Calculated properties

epsilon-iron monosilicide, uniaxially strained by +3% along [110] by DFT (LDA) (remark: doubtful: the gap is so narrow that the bands may be crossed or inverted) → calculated minimum direct band gap 0.102 eV [observed: unstrained FeSi (P213): smallest direct gap 0.08 eV (single crystal, 4.2 K, infrared reflectivity and THz spectroscopy)]
magnesium germanium arsenide (MgGeAs2) (space group I-42d), at 2 GPa by PBEsol+SOC → calculated band-gap energy 0.84 eV
MgCo2Sn (space group P4/mmm) by mBEEF → calculated band-gap energy 0.00 eV
C7H3F2As (space group P21/m), at 2 GPa by r2SCAN+D3(BJ) (remark: doubtful: the cell isn't fully relaxed) → volume 11.5 Å³ per atom
Pt2Cu3Au3 (space group Pm), 43% unlike-species pairs, Pm ordering by DFT (LDA) → density of states within about 0.2 eV of the Fermi energy 0.401 states/eV per atom
D03-ordered triiron aluminide, uniaxially strained by -1.2% along [111] by hybrid DFT (HSE06) → calculated band-gap energy 0.00 eV [observed: unstrained Fe3Al (Fm-3m): band gap 0 eV (metallic, no gap)]
Ca3CdO4 (space group Pmmm) by r2SCANh → onset energy of strong light absorption (abs. coeff. 10/μm) 4.850 eV, reflectance at 589 nm 10.31 %, n(589 nm) 1.946, extinction coefficient at 589 nm 0.000, n(193 nm) 2.361, extinction coefficient at 193 nm 0.555
Ba2Cu4Sn2SeS5Te2 (space group P1) by HLE16 → electron band mass 1.82 m_e
Ag2CuAu9 (space group C2/m), +0.75% isotropic strain within the (100) plane by DFT (r2SCAN) → volume 17.1 Å³ per atom
LuSiO (space group R-3m) by SevenNet-0 (machine-learned potential) → bulk modulus B0 133 GPa
LiLa2AgO2S2 (space group P-4m2) by DFT-PBEsol → orientationally averaged effective hole mass (harmonic average) 0.617 m_e, Hill-averaged shear modulus GH 40.39 GPa, E_Hill 103.2 GPa, elastic tensor component C11 158.6 GPa, elastic tensor component C12 45.53 GPa
Cr3Zn3O8 (space group R-3m) by hybrid DFT (HSE06) → maximum local spin moment 2.693 Bohr magnetons
In3PAs2 (space group I-4m2) by evGW0@r2SCAN → calculated band-gap energy 0.60 eV [observed: In3PAs2 (alloy, F-43m): band gap 0.7 eV (0 K, transmission edge and photoluminescence)]
NbWCu2Al4 (space group C222), C222 configuration by DFT (r2SCAN) → density of states within about 0.4 eV of the Fermi energy 0.556 states/eV per atom, energy difference ΔE with respect to the C2 ordered configuration 1.077 meV/atom
Na2BeGeP2 (space group P3m1) by hybrid DFT (HSE06) → heat of formation -0.41 eV per atom
NbZr2Te3SSe2 (space group Cm) by optB88-vdW → heat of formation -1.07 eV per atom
PdGa6 (space group P4/mmm) by SevenNet-l3i5 (machine-learned potential) (remark: doubtful: it relaxed to a cell whose proportions differ from the given one's by over 8%) → minimum optical phonon frequency ω_min at the Γ point (imaginary modes negative) -45.68 cm⁻¹
Cu5Al4 (space group I4/mmm), uniaxially strained by -2% along [100] by DFT (r2SCAN) → c 3.769 Å, D_calc 6.139 g/cm^3, mean nearest-neighbor separation 2.521 Å, shortest Cu–neighbor distance in the first coordination shell 2.472 Å, maximum distance from Cu to its first-shell neighbors 2.645 Å, mean transverse strain ε_trans 0.702 %
ScPt2Co (space group P4/mmm) by PBEsol+SOC → magnetic moment per atom 0.39 μB/atom
Lu6UO12 (space group R-3) by MACE-MPA-0 (machine-learned potential) → heat of formation -3.79 eV per atom
C4H12Br4FeP (space group F-43m) by HISS (remark: doubtful) → electron band mass 2.15 m_e
BaRhBiO6 (space group P-31c) by DFT-PBEsol → volume 16.2 Å³ per atom
Mn3Cr5Fe3Si5 (space group R3m), -3% isotropic strain within the (0001) plane by DFT (r2SCAN) (remark: doubtful) → calculated band-gap energy 0.00 eV
ordered MgS0.5Se0.5 (space group C2/c) by DFT (r2SCAN) → calculated band-gap energy 2.82 eV